## AlLiS2 (P3m1)
DFT-PBE results
lattice parameter a: 3.795 Å
c: 6.483 Å

## AlNi (P6/mmm)
DFT-PBE results
calculated VBM–CBM gap: 0.00 eV
observed: AlNi (CsCl structure, Pm-3m): band gap = 0 eV (metallic, no gap)

## TiNaKF6 (F-43m), Rb substituting for K, 1 in 4
LAK results
remark: doubtful: it includes the strain energy of another functional's geometry
substitution energy: -0.06 eV

## Pd2GeSi (Pmn21), (100) surface plane, 3.5 Å film
DFT-PBEsol results
density of electronic states g(E) within roughly 0.2 eV on either side of the Fermi level: 0.511 states/eV per atom

## Al2AsSb (C222), neutral Al vacancy (site 1 of 2), 24-atom cell, from the pure elements
DFT-PBEsol results
defect formation energy: 2.85 eV

## baddeleyite (ZrO2), (001) surface plane, 10.4 Å film
SevenNet-l3i5 (machine-learned potential) results
surface energy γ: 1.20 J m-2
observed: ZrO2 (monoclinic, P21/c): mean surface energy = 1.9 J/m² (surface enthalpy, derived from calorimetric data)

## ZnLi2Si3 (P3m1)
PET-OMat-S (machine-learned potential) results
lowest Γ-point phonon frequency excluding acoustic modes (imaginary reported as negative): 122.7 1/cm

## CuPt-ordered In2AsSb, neutral antisite As on the In sublattice (next to 1 As and 3 Sb), 28-atom cell
DFT-HSE06 results
net spin magnetization integrated over the cell: 0.000 μ_B
maximum site-projected spin moment: 0.000 μ_B

## cubic La2O3 (Ia-3)
DFT-r2SCAN results
ΔE_f: -3.68 eV per atom
observed: La2O3 (hexagonal, P-3m1): formation enthalpy = -428.6 kcal/mol (298 K)

## EuGeN2 (P3m1)
DFT-PBEsol results
net magnetic moment μ: 1.68 Bohr magnetons per atom

## GaInSSe (R3m), 2D slab, 3 layers
PET-OMAD-S+D3(BJ) (machine-learned potential) results
cleavage energy E_cl: 0.48 J m-2

## orthorhombic ZnGeN2 (Pna21), (100) surface, 5.5 Å film
MACE-MPA-0 (machine-learned potential) results
surface energy γ: 1.40 J m-2

## NbTaHfC3 (P3m1), neutral antisite Ta on the Hf sublattice, 24-atom cell
DFT-r2SCAN results
mean radial shift ⟨Δr⟩ of the defect's first neighbours (negative if inward): -0.033 Å
maximum change in position of a host atom: 0.034 Å

## ReVSi4 (C2/m)
DFT-PBE results
ΔE_f: -0.42 eV per atom

## Al3GaB2N6 (Cm)
LAK results
calculated width of the largest electronic gap close to E_F: 4.921 eV
calculated occupied-unoccupied gap: 4.921 eV

## ZnSnSe2 (R3m), 2D slab, 2 layers
PBE+D3(BJ) results
mean NN distance: 2.565 Å
height difference Δz between the highest and lowest atoms: 12.77 Å
average spacing between adjacent layers: 7.883 Å

## Ta4N5 (I4/m)
DFT-PBEsol results
lattice parameter a: 6.821 Å
c: 4.259 Å
theoretical density: 13.30 g/cm3
mean NN distance: 2.099 Å
minimum nearest-neighbour distance: 2.068 Å
observed: a = 6.835, c = 4.272 Å

## wurtzite-derived beta-GaCuO2, (100) surface plane, 8.0 Å film
DFT-r2SCAN results
IP: 5.29 eV

## Al3ScO6 (R3), neutral O vacancy (site 2 of 2), 40-atom cell
DFT-PBE results
calculated width of the largest electronic gap close to E_F: 2.530 eV
calculated occupied-unoccupied gap: 1.974 eV

## In2PAs (Pmn21), Sb substituting for As, 1 in 8
DFT-PBEsol results
calculated occupied-unoccupied gap: 0.017 eV

## GaAlP2 (P3m1), (11-20) surface plane, 5.8 Å film
DFT-PBEsol results
remark: doubtful: it includes the strain energy of another functional's geometry
surface energy γ: 0.92 J m-2

## NbTaLi16P8O (R3), neutral Cu interstitial, 27-atom cell, from the pure elements
PET-OMat-S+D3(BJ) (machine-learned potential) results
defect formation energy: 0.09 eV

## Si5Ge3 (P-43m)
GFN1-xTB (tight binding) results
V/N: 22.8 Å3/atom

## Pb2TeS (R-3m), (11-20) surface plane, 10.9 Å film
DFT-HSE06 results
calculated VBM–CBM gap: 0.63 eV

## ilmenite-type ZnSnO3 (R-3), neutral O interstitial, 40-atom cell
DFT-PBE results
maximum change in position of a host atom: 0.712 Å

## novgorodovaite (CaCH2O3Cl), neutral Li interstitial, 32-atom cell
HSE06@PBE results
calculated width of the largest electronic gap close to E_F: 3.827 eV
calculated occupied-unoccupied gap: 1.113 eV
net spin magnetization integrated over the cell: 1 μ_B
maximum site-projected spin moment: 0.108 μ_B

## HfSSe (P2/m), sheet, 2 layers
PBE+D3(BJ) results
IP: 5.72 eV

## Mo4Se5S3 (Cm), sheet, 2 layers
HSE06@PBE results
remark: doubtful
IP: 5.19 eV

## Mo2Te3S (Cm), 2D slab, 3 layers
DFT-r2SCAN results
remark: doubtful
E_vac − E_CBM: 3.70 eV

## TaNb2N3 (P21/m)
DFT-PBE results
density of electronic states g(E) within roughly 0.4 eV on either side of the Fermi level: 0.406 states/eV per atom

## Cd2SSe (R-3m), neutral Cd interstitial, 28-atom cell, from the pure elements
DFT (LDA) results
remark: doubtful: it includes the strain energy of another functional's geometry
defect formation energy: 1.25 eV

## alpha-cristobalite SiO2
Vashishta (force field) results
V/N: 13.5 Å3/atom
observed: volume = 14.27 Å³/atom (296 K, diffraction)